First-principles data

[DFT-HSE06] Mg2HgSe3 (Cc, #9): magnetic moment = 0.0 μB/atom
[DFT-r2SCAN] LaCuTeS (P2_1/c, #14), neutral Cu-site vacancy, copper-rich environment: formation energy = 0.3 eV
[DFT-HSE06] Na2ZnRhO4 (P2/c, #13): volume = 11 Å³/atom
[DFT (LDA)] Ag3Sn (Pmmn): volume = 18 Å³/atom [experiment: volume 18.49 Å³/atom (diffraction)]
[DFT-r2SCAN] CaFePH (P4/nmm, #129): largest atomic moment = 2.46 μB, magnetisation = 0.00 T, lead of parallel spins over the best other order = -213 meV per magnetic atom
[HSE06 with spin-orbit coupling where it matters, at 300 K] Ti2SnO6 (P4_2/mnm, #136): density-of-states mass of the electrons in HSE06 = 1.29 mₑ
[B3LYP] PbCd11(CN2)12 (C2/m, #12): volume = 14 Å³/atom
[HSE06 with spin-orbit coupling where it matters, averaged at 300 K, over all directions] lutetium orthoaluminate perovskite: mean hole mass in HSE06 = 2.25 mₑ
[r2SCAN+rVV10] Sc10Ge3Te3(10-12) slab (P-62m, #189): surface energy = 1.1 J/m2
[DFT-HSE06] Cs4SrSn3Se9 (R3): calculated least direct gap = 2.62 eV, calculated band gap with spin-orbit coupling = 2.56 eV
[HSEsol] Ag16In8Al8PoSe31 (P1, #1): magnetic moment = 0.0 μB/atom
[the study of doping limits (r2SCAN, against HSE06's band edges)] Sm2(CN2)3 (C2/m): n-type doping limit below the conduction-band bottom = -0.40 eV, p-type doping limit above the valence-band top = 1.25 eV